First-principles data

At the OFR2 level, tetragonal Mg4RhNi (No. 97) shows a N(E) within ~0.4 eV of E_F of 0.465 states/eV per atom.
At the RS-DDH level, RbZnLuBr6 (P312) shows a theoretical minimum direct energy gap of 6.008 eV.
At the GW (G0W0 from PBEsol) level, B1 ScSe (+2% biaxial (001) strain at constant perpendicular cell length) shows a N(E) within ~0.2 eV of E_F of 0.607 states/eV per atom and an average Fermi velocity of 6.738 10⁵ m/s.
According to DFT-LDA, tetragonal AgInSnTe4 (No. 82) (remark: without LO-TO splitting) has a maximum zone-center phonon frequency (no LO-TO splitting) of 187 1/cm.
As measured, CaSnO3 (R-3) has a band gap of 4.4 eV (powder, optical absorption). According to HSE, CaSnO3 (R-3) has a theoretical band gap of 4.85 eV.
At the r²SCAN level, CsRbAuCl (F-43m) shows an electron effective mass m* of 0.49 m_e.
According to r2SCAN+rVV10, orthorhombic HfZr2Pt3In3 (No. 38) has a N(E) within ~0.2 eV of E_F of 0.256 states/eV per atom.
At the revTPSS level, cubic LiMgCuSn (No. 216) shows a mean atomic volume of 16.2 Å³/atom.